Simulation summary

Q: What does r²SCAN+U+rVV10 give for Mo3O6V (space group R3, #146)?
A: The largest site-resolved magnetic moment is 1.70 μ_B, the spontaneous magnetization is 0.10 T and the ferromagnetic stabilization energy relative to the lowest competing magnetic order is -168 meV per magnetic atom.

Task: estimate the r²SCAN0 result for BeCsO4P (space group Pnma, #62).
Answer: theoretical band gap 8.29 eV

Q: What does r²SCAN+rVV10 give for Na2S4O6·2H2O (space group C2)?
A: The density ρ is 2.22 g/cc, the signed distance to the hull of all other phases (positive above) is 41 meV/atom and the cohesive energy per atom is 3.91 eV atom⁻¹.

Task: estimate the r2SCAN result for hexagonal B2Nb.
Answer: density ρ 6.87 g/cc, signed distance to the hull of all other phases (positive above) -69 meV/atom, cohesive energy per atom 7.03 eV atom⁻¹ and DOS at EF 0.33 per eV per atom
In the lab, it shows a density of 6.97 g/cm³ (hexagonal) and a cohesive energy of 7.05 eV per atom (hexagonal, atomization energy from thermochemical data at 298 K).

Task: estimate the a fit to the RPA's screening (on r²SCAN's bands) result for Be4Na2P2Si (space group I4/mmm, #139).
Answer: screening parameter 1.20 Å⁻¹

Q: What does r²SCAN+U+rVV10 give for Cl4CsMo (space group Cmcm, #63)?
A: The atomic volume is 31.3 Å^3/atom.

Q: What does r2SCAN give for BiBO3 (space group Pna21)?
A: The atomic volume is 12.4 Å^3/atom.
In the lab, BiBO3 (P21/c) shows a volume of 13.07 Å³/atom (diffraction).

Task: estimate the r2SCAN result for KNa2Zn3Sb3 (space group P-6m2).
Answer: ΔEf -0.45 eV atom⁻¹

Task: estimate the PBEsol result for URu2Si2 (space group I4/mmm).
Answer: f-electron excitation energy to the unoccupied bands in the Hubbard-I approximation 3.2 eV

Task: estimate the PBE result for Cl3Gd2O3Y (space group Pmmn, #59).
Answer: ΔEf -3.07 eV atom⁻¹

Q: What does r²SCANh give for BaHgO2 (space group P6322, #182)?
A: The atomic volume is 21.1 Å^3/atom.
Measurements on BaHgO2 (P6322) find a volume of 20.59 Å³/atom (diffraction).

Q: What does PBE give for grattarolaite (Fe3O7P) (space group R3m, #160)?
A: The largest site-resolved magnetic moment is 3.46 μ_B, the spontaneous magnetization is 0.00 T and the ferromagnetic stabilization energy relative to the lowest competing magnetic order is -370.2 meV per magnetic atom.
Experimentally, Fe3O7P (R3m) has an ordered moment of 4.3 μB (rhombohedral, non-centrosymmetric, powder, for Fe).

Task: estimate the r2SCAN result for Ba2MgB6O12 (space group P-3m1).
Answer: net magnetization 0.00 Bohr magnetons per atom

Q: What does r2SCAN give for MnSb2YbZn (space group P3m1, #156)?
A: The net magnetization is 0.00 Bohr magnetons per atom.

Task: estimate the rev-vdW-DF2 result for LiIO4 (space group P2/c) (species: O2, start: crystal).
Answer: mass loss as O2 in the first decomposition step 8.1 %

Q: What does r²SCAN+rVV10 give for ErLiTe2 (space group R-3m, #166)?
A: The ΔEf is -1.51 eV atom⁻¹.

Q: What does r2SCAN give for As2CsKNi (space group Cmcm, #63)?
A: The density ρ is 4.18 g/cc, the signed distance to the hull of all other phases (positive above) is 43 meV/atom and the cohesive energy per atom is 2.90 eV atom⁻¹.

Task: estimate the PBE result for Be4ScTi (space group F-43m, #216).
Answer: net magnetization 0.25 Bohr magnetons per atom

Task: estimate the r²SCAN+U result for Cs2NiPdF6 (space group R3m).
Answer: theoretical band gap 2.21 eV

Q: What does r2SCAN give for BiRhSe (space group P213)?
A: The net magnetization is 0.00 Bohr magnetons per atom.

Task: estimate the r2SCAN result for LaSc(BO3)2 (space group R-3c).
Answer: net magnetization 0.00 Bohr magnetons per atom

Q: What does HSE06 give for AgTe2Y (space group P-421m, #113)?
A: The theoretical direct gap Eg^dir is 1.49 eV.

Task: estimate the r2SCAN result for GaH3Rb2 (space group R3m, #160).
Answer: ΔEf -0.25 eV atom⁻¹

Task: estimate the PBEsol+DMFT at 600 K with a fixed double counting, paramagnetic result for FeH3 (space group Pm-3m, #221).
Answer: charge gap of the paramagnetic DMFT solution 0.0 eV, mass renormalisation factor within DMFT 1.8, γ_DMFT per f.u. 10.9 mJ/(mol K²), maximum DMFT instantaneous local moment √⟨m_z²⟩ 1.80 μ_B and max. long-lived local moment mz (DMFT, PM phase) 0.6 μ_B

Q: What does r2SCAN give for AlBa2Si3 (space group R32, #155)?
A: The density ρ is 4.01 g/cc, the signed distance to the hull of all other phases (positive above) is 68 meV/atom, the cohesive energy per atom is 4.01 eV atom⁻¹ and the DOS at EF is 0.29 per eV per atom.

Task: estimate the PBE0 result for F22Sm2Sr2Zr3 (space group C2/m, #12) (remark: 4f levels left out).
Answer: theoretical band gap 9.07 eV

Q: What does r²SCAN+rVV10 give for 2H-LiS2Ta?
A: The density ρ is 6.75 g/cc, the signed distance to the hull of all other phases (positive above) is -55 meV/atom and the cohesive energy per atom is 5.49 eV atom⁻¹.

Q: What does HSE06+D3 give for BrPtSe (space group C2/m, #12)?
A: The theoretical band gap is 1.88 eV.

Q: What does r²SCAN+rVV10 give for MnNPTh (space group P4/nmm, #129)?
A: The atomic volume is 17.8 Å^3/atom.

Task: estimate the HSEsol result for KY2InS4 (space group C2/m).
Answer: net magnetization 0.00 Bohr magnetons per atom

Q: What does HSE06 give for ordered Bi2Se1.5S1.5 (space group P21/m, #11)?
A: The theoretical direct gap Eg^dir is 1.67 eV.

Task: estimate the GW (G0W0 from r²SCAN) result for AgBrHgS (space group Pmc21, #26) (start: r²SCAN).
Answer: theoretical band gap 2.86 eV